First-principles data

| Compound | Space group | System | observed | Theory | Volume [Å³/atom] |
|---|---|---|---|---|---|
| Mg3 Se4 Zn1 | Pm-3m | - | - | DFT-PBEsol | 20.0 |
| Ga1 Li1 S4 V1 | Imma | - | - | DFT-PBEsol | 18.0 |
| β-trisilicon tetranitride | - | uniaxial [0001] strain of +0.8% | unstrained Si3N4 (P63/m): volume 10.40 Å³/atom (295 K, diffraction) | GFN1-xTB (tight binding) | 11.4 |
| alpha-dititanium trioxide | - | (10-10) in-plane biaxial strain of +0.5% | unstrained Ti2O3 (R-3c): volume 10.53 Å³/atom (diffraction) | DFT (LDA) | 10.0 |
| LuTaO4 | P-4m2 | - | LuTaO4 (P2/c): volume 11.92 Å³/atom (diffraction) | PET-OMAD-S+D3(BJ) (machine-learned potential) | 10.8 |
| Fe1 Ni4 Se8 Y1 | F-43m | at p = 6 GPa | - | MACE-MPA-0 (machine-learned potential) | 19.2 |
| Al4 Ga1 P5 | Imm2 | uniaxial [010] strain of +1% | - | GFN1-xTB (tight binding) | 21.7 |
| Y3TaO7 | C2221 | - | volume 13.17 Å³/atom (diffraction) | MACE-MPA-0 (machine-learned potential) | 13.7 |